Computed values

formula; space group; case; experiment; functional; remark; result
MgCdZn2S4; P3m1; neutral Zn vacancy (site 1 of 2), 32-atom cell; -; PBE; -; "mean outward shift of the defect site's first shell of neighbours 0.093 Å; largest shift of a host atom 0.147 Å"
YRh2; Fd-3m; neutral Y vacancy, 24-atom cell; -; PBEsol; -; "mean outward shift of the defect site's first shell of neighbours -0.059 Å; largest shift of a host atom 0.420 Å"
CdI2-type FeI2; -; neutral missing I atom, 24 atoms/cell; -; rev-vdW-DF2; -; "mean outward shift of the defect site's first shell of neighbours 0.683 Å; largest shift of a host atom 0.787 Å"
NbNiO4; P2/c, monoclinic; (001) surface, 7.5 Å thick layer; -; PBEsol; -; largest spin moment on one atom 0.692 μB
CaHfO2F2; R3m; (11-20) surface, 7.3 Å film; -; LDA; -; calculated band gap 4.7 eV
O4RuV; Cmmm, orthorhombic; (100) surface, 9.8 Å thick layer; -; PBEsol; -; work function 5.3 eV
Pd4GeSi; C2/m; (100) surface, 13.2 Å film; -; PBEsol; -; surface energy 1.1 J/m2
CaCdAsBr; P-6m2; (11-20) surface, 9.6 Å film; -; PBE; -; electron affinity 3.0 eV
AsP; C2, monoclinic; sheet, 1L; bulk P0.5As0.5 (alloy, Cmce): band gap = 0.26 eV (absorption edge from polarised infrared reflection); HSEsol; -; calculated smallest direct gap 1.401 eV
MoSe6Te2W3; Pmm2, orthorhombic; I-for-Te substitution, 1 out of 4; -; PBE; doubtful: it includes the strain energy of another functional's geometry; substitution energy 1.3 eV
shandite Co3S2Sn2; -; Ge-for-Sn substitution (6-fold site), 1 out of 8; -; PBEsol; -; "density of states within about 0.4 eV of the Fermi level 0.545 states/eV per atom; spin polarisation near the Fermi level 16.28 %; net spin moment of the cell 3.689 μB; largest spin moment on one atom 0.315 μB"
CeO2S2Zr; R3m, rhombohedral; -; -; MACE-MPA-0+D3(BJ) (machine-learned potential); -; volume 18 Å³/atom
NbSSe3Ta; P3m1, trigonal; neutral missing Ta atom, 24 atoms/cell; -; PBE+D3(BJ); -; density of states within about 0.4 eV of the Fermi level 0.585 states/eV per atom
Te2W; Pmn21, orthorhombic; -; -; PBE; -; density of states within about 0.4 eV of the Fermi level 0.292 states/eV per atom
KP3SiSn2; Pmc21, orthorhombic; -; -; PET-OMAD-S (machine-learned potential); -; formation energy -0.2 eV/atom
Al2SSe; P3m1, trigonal; sheet, 1L; -; HSE06@PBE; doubtful; electron affinity 3.7 eV